Simulation summary

Compound, Symmetry, Case, Method, Remark, Result, experiment
Cd4Zn4S7Se, P3m1, -, DFT-PBE, -, heat of formation -0.70 eV/atom, -
strontium cyanamide (SrCN2), "R-3m, rhombohedral", -, AM05, -, computed band-gap energy 0.00 eV, -
Au4BrCl3, "P4/mmm, tetragonal", -, SCAN, doubtful, electronic DOS in a window of about ±0.2 eV centered on the Fermi energy 0.187 states/eV per atom, -
MgCdZnS3, P3m1, -, DFT-r2SCAN, -, me* 0.21 m0, -
AlB2-type hafnium diboride, -, "+2.4% biaxial strain in the (0001) plane, other dimensions held", MACE-MPA-0 (machine-learned potential), -, E(ε) − E(0) 22.13 meV per atom; avg. in-plane stress (+ = tension) 14.46 GPa, -
EuLi4Pt, "Pmma, orthorhombic", -, PBE+U, -, heat of formation -0.30 eV/atom, -
palladium thiophosphate (Pd3P2S8), "P-3m1, trigonal", "-1.5% biaxial strain in the (0001) plane, other dimensions held", rev-vdW-DF2, -, me* 1.08 m0, -
TiNiSi2, P4/mmm, -2% biaxial strain in the (001) plane, PET-OMat-S (machine-learned potential), -, E(ε) − E(0) 7.633 meV per atom; avg. in-plane stress (+ = tension) -5.016 GPa, -
CaO6PbTi2, "P4/mmm, tetragonal", -, DFT-r2SCAN, -, V/N 11.8 A^3/atom, -
Co2CrCuO4, "C2/m, monoclinic", -1% biaxial strain in the (001) plane, PET-OMat-S (machine-learned potential), -, V/N 10.4 A^3/atom, -
Zn4TeSe3, P-43m, -, Stillinger-Weber (force field), -, V/N 24.3 A^3/atom, -
GaAl3P3As, R3m, +2.4% uniaxial strain along [0001], B3LYP, -, computed lowest direct bandgap 3.087 eV, -
STe8, "C2, monoclinic", -, DFT-PBEsol, -, V/N 30.7 A^3/atom, -
B3InN4, "P-6m2, hexagonal", -, rev-vdW-DF2, -, V/N 12.1 A^3/atom, -
Ge2NiPd3Si2, "Pm, monoclinic", +1% biaxial strain in the (001) plane, DFT-PBE, -, electronic DOS in a window of about ±0.2 eV centered on the Fermi energy 0.256 states/eV per atom; E(ε) − E(0) 1.797 meV per atom; avg. in-plane stress (+ = tension) 1.831 GPa, -
AuCoFe3Pd, "Amm2, orthorhombic", on the lattice of Fe3CoPdNi, DFT-PBEsol, -, electronic DOS in a window of about ±0.2 eV centered on the Fermi energy 0.596 states/eV per atom; spin polarisation in the vicinity of the Fermi level -53.60 %; largest on-site spin moment 2.692 μ_B, -
Al3As2P, "I-4m2, tetragonal", -1.5% uniaxial strain along [100], RPBE, -, E(ε) − E(0) 1.842 meV per atom; σ_uniaxial (tensile > 0) -1.702 GPa, -
HfO6Pb2Ti, "Amm2, orthorhombic", -, PW91, -, hole effective mass mh* harmonically averaged over directions 0.547 m0, -
La2AuAgAl6, P4mm, -, PET-OMAD-S (machine-learned potential), -, bulk modulus K 79 GPa, -
Ba2O3Sr, "P-3m1, trigonal", at 2 GPa, HSE06@PBE, -, computed lowest direct bandgap 3.900 eV, -
MoNbO5, "Amm2, orthorhombic", -1.5% biaxial strain in the (001) plane, DFT-PBE, doubtful, largest on-site spin moment 0.201 μ_B, -
PZT 50/50 (Pb2ZrTiO6), "P4mm, tetragonal", -, DFT-PBE, -, me* 0.92 m0, -
alpha-AlF3, R-3c, -, PET-OMat-S+D3(BJ) (machine-learned potential), -, V/N 11.0 A^3/atom, volume = 10.92 Å³/atom (diffraction)
Ce2NAs, P3m1, -, PET-OMat-S (machine-learned potential), -, heat of formation -0.97 eV/atom, -